Computed values

Experimentally, BaO (Fm-3m) has a C44 of 34.4 GPa (rocksalt). Calculations on rock-salt baria (space group Fm-3m) with r2SCANh yield a stiffness matrix element C33 of 134 GPa, a stiffness matrix element C44 of 35.2 GPa and a stiffness matrix element C66 of 35.2 GPa.
With GGA-PBEsol, we obtain for CuSiO<sub>3</sub>·H<sub>2</sub>O (space group R-3) a stiffness matrix element C33 of 166 GPa, a stiffness matrix element C44 of 39.4 GPa and a stiffness matrix element C66 of 40.6 GPa.
Calculations on H-phase AlTi<sub>2</sub>C with r2SCAN meta-GGA yield a stiffness matrix element C33 of 293 GPa, a stiffness matrix element C44 of 118 GPa and a stiffness matrix element C66 of 130 GPa.
Calculations on IrNb (space group P4/mmm) with HSE06 hybrid DFT yield a stiffness matrix element C33 of 514 GPa, a stiffness matrix element C44 of 136 GPa and a stiffness matrix element C66 of 49.0 GPa.
Calculations on Mn<sub>4</sub>Be<sub>3</sub>Si<sub>3</sub>O<sub>12</sub>S (space group P-43n) with r2SCAN+rVV10 yield a stiffness matrix element C33 of 171 GPa, a stiffness matrix element C44 of 53.7 GPa and a stiffness matrix element C66 of 53.7 GPa.
Calculations on MnP-type cobalt monophosphide with BLYP yield a stiffness matrix element C33 of 253 GPa, a stiffness matrix element C44 of 95.3 GPa and a stiffness matrix element C66 of 82.7 GPa.
Calculations on rhenium tetraboride (ReB<sub>4</sub>) (space group P6<sub>3</sub>/mmc) with PBE0 yield a stiffness matrix element C33 of 1108 GPa, a stiffness matrix element C44 of 211 GPa and a stiffness matrix element C66 of 255 GPa.
With B3LYP, we obtain for half-Heusler CoHfSb (space group F-43m) a stiffness matrix element C33 of 272 GPa, a stiffness matrix element C44 of 73.8 GPa and a stiffness matrix element C66 of 73.8 GPa.
With GGA-PBEsol, we obtain for α-BiB3O6 (space group C2) a stiffness matrix element C33 of 123 GPa, a stiffness matrix element C44 of 7.6 GPa and a stiffness matrix element C66 of 66.2 GPa.
As measured, Al2Mn3Si3O12 (Ia-3d) has a C44 of 95 GPa (295 K, Brillouin scattering). Calculations on Al<sub>2</sub>Mn<sub>3</sub>Si<sub>3</sub>O<sub>12</sub> (space group Ia-3d) with r2SCAN+rVV10 yield a stiffness matrix element C33 of 315 GPa, a stiffness matrix element C44 of 92.8 GPa and a stiffness matrix element C66 of 92.8 GPa.
Calculations on chalcopyrite zinc tin diarsenide with r2SCAN+D4 yield a stiffness matrix element C33 of 97.4 GPa, a stiffness matrix element C44 of 47.5 GPa and a stiffness matrix element C66 of 47.5 GPa.
As measured, PtSb2 (Pa-3) has a C44 of 59 GPa (pyrite, single crystal, 298 K, ultrasonic pulse-echo). Calculations on pyrite-type PtSb2 (space group Pa-3) with HSEsol yield a stiffness matrix element C33 of 278 GPa, a stiffness matrix element C44 of 64.0 GPa and a stiffness matrix element C66 of 64.0 GPa.
Calculations on orthorhombic beryllium silicon nitride (space group Pna2<sub>1</sub>) with r2SCAN+rVV10 yield a stiffness matrix element C33 of 546 GPa, a stiffness matrix element C44 of 167 GPa and a stiffness matrix element C66 of 196 GPa.
Experiment gives RbF (Fm-3m) a C44 of 9.25 GPa (rocksalt). Calculations on B1 rubidium fluoride with revPBE yield a stiffness matrix element C33 of 35.6 GPa, a stiffness matrix element C44 of 10.5 GPa and a stiffness matrix element C66 of 10.5 GPa.
As measured, Ru (P63/mmc) has a C33 of 624.2 GPa (hcp), a C44 of 189.1 GPa and a C66 of 187.5 GPa (hcp, 300 K). With rVV10, we obtain for hexagonal close-packed elemental ruthenium a stiffness matrix element C33 of 608 GPa, a stiffness matrix element C44 of 176 GPa and a stiffness matrix element C66 of 183 GPa.
Experimentally, Er (P63/mmc) has a C33 of 84.7 GPa (hexagonal, single crystal, 298 K) and a C44 of 27.4 GPa (single crystal). With rev-vdW-DF2, we obtain for hcp elemental erbium a stiffness matrix element C33 of 94.5 GPa, a stiffness matrix element C44 of 29.3 GPa and a stiffness matrix element C66 of 29.8 GPa.
Calculations on cubic rubidium tetrahydridoborate (space group F-43m) with optB88-vdW yield a stiffness matrix element C33 of 39.0 GPa, a stiffness matrix element C44 of 5.2 GPa and a stiffness matrix element C66 of 5.2 GPa.
Experimentally, Ag (Fm-3m) has a C44 of 46.12 GPa (single crystal, 293 K, adiabatic). Calculations on Ag (space group Fm-3m) with vdW-DF-cx yield a stiffness matrix element C33 of 140 GPa, a stiffness matrix element C44 of 53.1 GPa and a stiffness matrix element C66 of 53.1 GPa.
With r2SCANh, we obtain for Ti<sub>2</sub>CS (space group P6<sub>3</sub>/mmc) a stiffness matrix element C33 of 393 GPa, a stiffness matrix element C44 of 169 GPa and a stiffness matrix element C66 of 124 GPa.
As measured, LiI (Fm-3m) has a C44 of 13.5 GPa (300 K). Calculations on LiI (space group Fm-3m) with HSE06+D3 yield a stiffness matrix element C33 of 50.3 GPa, a stiffness matrix element C44 of 18.7 GPa and a stiffness matrix element C66 of 18.7 GPa.
With r2SCAN+D3, we obtain for BiCuOSe (space group P4/nmm) a stiffness matrix element C33 of 111 GPa, a stiffness matrix element C44 of 32.1 GPa and a stiffness matrix element C66 of 47.6 GPa.
As measured, LiNbO3 (R3c) has a C33 of 242 GPa (single crystal, 298 K), a C44 of 60.523 GPa (single crystal, constant electric field, ultrasonic) and a C66 of 75 GPa (single crystal). With revPBE, we obtain for ferroelectric LiNbO3 (space group R3c) a stiffness matrix element C33 of 195 GPa, a stiffness matrix element C44 of 34.6 GPa and a stiffness matrix element C66 of 56.7 GPa.
Experimentally, SrCl2 (Fm-3m) has a C44 of 9.45 GPa (fluorite, single crystal, 300 K, ultrasonic). With vdW-DF-cx, we obtain for fluorite-type strontium dichloride a stiffness matrix element C33 of 72.8 GPa, a stiffness matrix element C44 of 9.8 GPa and a stiffness matrix element C66 of 9.8 GPa.
With rVV10, we obtain for AlTa<sub>4</sub>C<sub>3</sub> MAX phase a stiffness matrix element C33 of 365 GPa, a stiffness matrix element C44 of 171 GPa and a stiffness matrix element C66 of 138 GPa.
Calculations on hP12-tungsten diboride (space group P6<sub>3</sub>/mmc) with BLYP yield a stiffness matrix element C33 of 569 GPa, a stiffness matrix element C44 of 186 GPa and a stiffness matrix element C66 of 203 GPa.
Measurements on NaI (Fm-3m) find a C44 of 7.33 GPa (300 K). Calculations on sodium iodide (NaI) (space group Fm-3m) with PBE+D3 yield a stiffness matrix element C33 of 42.0 GPa, a stiffness matrix element C44 of 7.5 GPa and a stiffness matrix element C66 of 7.5 GPa.
With MS2, we obtain for tetragonal zircon bismuth orthovanadate a stiffness matrix element C33 of 288 GPa, a stiffness matrix element C44 of 37.9 GPa and a stiffness matrix element C66 of 11.3 GPa.
With B3LYP, we obtain for skutterudite Ru<sub>4</sub>PrP<sub>12</sub> a stiffness matrix element C33 of 290 GPa, a stiffness matrix element C44 of 110 GPa and a stiffness matrix element C66 of 110 GPa.
Calculations on brownmillerite Co<sub>2</sub>Sr<sub>2</sub>O<sub>5</sub> (space group Ima2) with optB86b-vdW yield a stiffness matrix element C33 of 191 GPa, a stiffness matrix element C44 of 46.1 GPa and a stiffness matrix element C66 of 54.1 GPa.
With HSE06+D3, we obtain for zinc potassium cyanide (K<sub>2</sub>Zn(CN)<sub>4</sub>) (space group Fd-3m) a stiffness matrix element C33 of 26.8 GPa, a stiffness matrix element C44 of 3.0 GPa and a stiffness matrix element C66 of 3.0 GPa.
Calculations on AlB2-type magnesium diboride with GGA-PBE yield a stiffness matrix element C33 of 264 GPa, a stiffness matrix element C44 of 70.2 GPa and a stiffness matrix element C66 of 182 GPa.
With r2SCAN+D4, we obtain for Ca4GdO(BO3)3 (space group Cm) a stiffness matrix element C33 of 170 GPa, a stiffness matrix element C44 of 28.1 GPa and a stiffness matrix element C66 of 53.2 GPa.